Crystal & Symmetry & Case & Functional & Remark & Result & measured \\
\hline
monoclinic InGaO$_{3}$ & No. 8 & neutral In vacancy (4-fold site), 30-atom host supercell & DFT (LDA) & - & net spin magnetization integrated over the cell 3 μB; maximum atom-resolved spin moment 0.462 μB & - \\
monoclinic Hf$_{3}$ZrSeS$_{3}$Te$_{4}$ & No. 8 & - & MACE-MPA-0 (machine-learned potential) & doubtful: it includes the strain energy of another functional's geometry & ΔH$_{f}$ -1.16 eV/atom & - \\
cubic Ga$_{4}$AsP$_{3}$ & No. 215 & - & PBE0@PBE & - & theoretical width of the largest electronic gap close to E$_{F}$ 2.576 eV; theoretical highest occupied to lowest unoccupied eigenvalue gap 2.576 eV & GaP0.75As0.25 (alloy, F-43m): band gap 2.12 eV (300 K, indirect, single-crystal epitaxial film, optical measurement) \\
orthorhombic Hf$_{2}$TiC$_{3}$ & No. 71 & (010) face, 6.8-Å-thick slab & WC & doubtful: it includes the strain energy of another functional's geometry & surface energy σ 1.97 J m⁻² & - \\
rhombohedral HgZn$_{4}$S$_{5}$ & No. 160 & - & DFT (PBEsol) & - & ΔH$_{f}$ -0.67 eV/atom & - \\
orthorhombic HfSnS$_{4}$ & No. 74 & - & MACE-MPA-0 (machine-learned potential) & - & volume per atom 23.9 Å3/atom & - \\
cuprite Cu$_{2}$O & - & neutral O vacancy, 24-atom supercell, O-rich conditions & DFT (PBE) & doubtful: it includes the strain energy of another functional's geometry & defect formation enthalpy ΔH$_{f}$ 1.06 eV & - \\
Co2Pd & P-3m1 & (11-20) surface, 6.6 Å film & RPBE & doubtful: it includes the strain energy of another functional's geometry & surface energy σ 1.85 J m⁻² & - \\
orthorhombic KNaTaNbO$_{6}$ & No. 47 & - & DFT (PBE) & doubtful & hole effective mass m$_{h}$* harmonically averaged over directions 1.579 mₑ & - \\
3R-MoS$_{2}$ & No. 160 & 2D sheet, thickness 1 layer & vdW-DF2 & - & ionization potential 6.18 eV & MoS2 (2H monolayer, P63/mmc): ionisation energy 6.02 eV (monolayer, UPS) \\
In3AlGa2Se6 & - & sheet & HSE06@PBE & doubtful & ionization potential 6.52 eV & - \\
anti-La2O3-type Mg$_{3}$Sb$_{2}$ & - & neutral Mg self-interstitial, -1.5% biaxial (0001) strain, 45-atom supercell, Mg-rich conditions & PET-OMAD-S (machine-learned potential) & - & defect formation enthalpy ΔH$_{f}$ 0.41 eV & - \\
monoclinic Sn$_{2}$SiGe$_{3}$N$_{8}$ & No. 6 & - & DFT (r2SCAN) & - & highest Γ-point phonon frequency of the simulation cell 930.8 cm⁻¹; mixing enthalpy with respect to Pm SnGe$_{2}$N$_{4}$ and Pm SnSi$_{2}$N$_{4}$ 13.18 meV per atom & - \\
cadmoselite (CdSe) & - & (10$\bar{1}$0) face, 11.2-Å-thick slab & DFT (PBEsol) & - & ionization potential 5.67 eV & CdSe (P63mc): ionisation energy 6.62 eV (photoemission) \\
Pt2GeSi & - & (001) film, about 11 Å thick (on the ordered crystal's own axes), with Pb for the outermost Si & DFT (PBEsol) & doubtful & electronic DOS in a window of about ±0.2 eV centered on the Fermi energy 0.262 states/eV per atom & - \\
MoSSe & P-6m2 & neutral Mo vacancy (next to 6 S), 24-atom cell, from the pure elements & SCAN & doubtful: it includes the strain energy of another functional's geometry & defect formation enthalpy ΔH$_{f}$ 6.73 eV & - \\